Computed values

When PuCo2 (Fd-3m) is measured, the volume is 14.55 Å³/atom (diffraction). We ran MACE-MPA-0 (machine-learned potential) on PuCo2 (space group Fd-3m) and found that its volume is 14.9 Å³/atom.
When CaK2Se2 (space group P-3m1) (+0.8% biaxial strain in the (10-10) plane) is calculated with DFT (r2SCAN), the electron effective mass is 0.28 m_e.
We ran MVS on HgTl2PbBr4 (space group C2/m, no. 12) (-1% biaxial strain in the (100) plane) and found that its electron effective mass is 0.34 m_e.
We ran PET-OMAD-S (machine-learned potential) on YPd2Al (space group P63/mmc, no. 194) (-1% biaxial strain in the (0001) plane) and found that its volume is 18.1 Å³/atom.
When SnTi2Se6 (space group C2/m, no. 12) is calculated with vdW-DF-cx, the density of states within about 0.2 eV of the Fermi level is 0.225 states/eV per atom.
When YLuTa2N4O2 (space group Fmm2, no. 42) (on the lattice of LaLuTa2N4O2) is calculated with mBEEF, the onset of strong absorption (10 per μm) is 2.009 eV, the reflectance at 589 nm is 32.48 %, the refractive index at 589 nm is 3.538, the extinction coefficient at 589 nm is 0.605, the refractive index at 193 nm is 2.102 and the extinction coefficient at 193 nm is 1.467.
We ran DFT (r2SCAN) on Sc4ZrTaCo6 (space group I4/mmm) and found that its volume is 15.6 Å³/atom.
When unstrained YbPt (Pnma) is measured, the volume is 20.63 Å³/atom (diffraction). When YbPt (space group Pm-3m, no. 221) (+1.2% biaxial strain in the (111) plane) is calculated with DFT-PBEsol, the volume is 19.0 Å³/atom.
When CoNi2Cu3Sn6 (space group P3m1) is calculated with DFT-PBEsol, the calculated band gap is 0.00 eV.
We ran hybrid DFT (HSE06) on PbCd2STe2 (space group Imm2) and found that its calculated smallest direct gap is 1.904 eV.
When Fe6AlSi (space group P4/mmm, no. 123) is calculated with PET-OMat-S (machine-learned potential), the formation energy is -0.23 eV/atom.
We ran DFT (r2SCAN) on Ca3Au2Zn2Sb4 (space group P-3m1, no. 164) (+2.4% biaxial strain in the (0001) plane) and found that its strain normal to the (0001) plane is -1.910 %.
We ran hybrid DFT (HSE06) on Pb4SSe2Te (space group Cmmm, no. 65) and found that its volume is 29.9 Å³/atom.
When Zr3TiS8 (space group P-43m, no. 215) is calculated with LAK, the formation energy is -1.51 eV/atom.
When D0a NbPt3 (+1% biaxial strain in the (100) plane) is calculated with hybrid DFT (HSE06), the calculated band gap is 0.00 eV.
We ran LAK on Hf2IrPtCu2Al2 (space group P-4m2) and found that its density of states within about 0.2 eV of the Fermi level is 0.456 states/eV per atom.
When Ba3Ge2Si2 (space group Immm, no. 71) (+2.25% biaxial strain in the (001) plane) is calculated with DFT-PBEsol, the volume is 29.4 Å³/atom.
When trirutile CuTa2O6 (-4.5% uniaxial strain along [110]) is calculated with DFT (r2SCAN), the mean transverse strain is 1.335 %.
In experiments on BiPO4 (P21/m), the density is 6.323 g/cm³. We ran hybrid DFT (HSE06) on BiPO4 (space group I41/a, no. 88) and found that its density is 7.187 g/cm³, its mean distance to the nearest neighbour is 1.690 Å, its lattice constant a is 4.902 Å, its lattice constant c is 11.69 Å and its mean distance from the P site to its 4 nearest neighbours is 1.542 Å.
We ran SevenNet-l3i5 (machine-learned potential) on Fe4CoPd2Ni (space group I4/mmm) (remark: without LO-TO splitting) and found that its highest zone-center phonon is 229 cm-1.
We ran DFT-PBEsol on LaZnSn2 (space group P21/m, no. 11) and found that its density of states within about 0.2 eV of the Fermi level is 0.436 states/eV per atom.
As measured, unstrained Cu2SiS3 (Cc) has a band gap of 2.56 eV (powder). When monoclinic Cu2SiS3 (space group Cc, no. 9) (+3.6% shear strain between [100] and [010]) is calculated with DD-RSH-CAM, the calculated smallest direct gap is 3.011 eV.
When Ga3Al5PAs7 (space group Pm, no. 6) (-0.8% uniaxial strain along [001]) is calculated with HSEsol, the calculated band gap is 1.81 eV.
When TiNbRh6In4 (space group Cmmm, no. 65) is calculated with DFT (r2SCAN), the lattice constant a is 6.284 Å, the lattice constant b is 20.17 Å, the lattice constant c is 3.077 Å, the density is 10.37 g/cm³ and the mean distance to the nearest neighbour is 2.713 Å.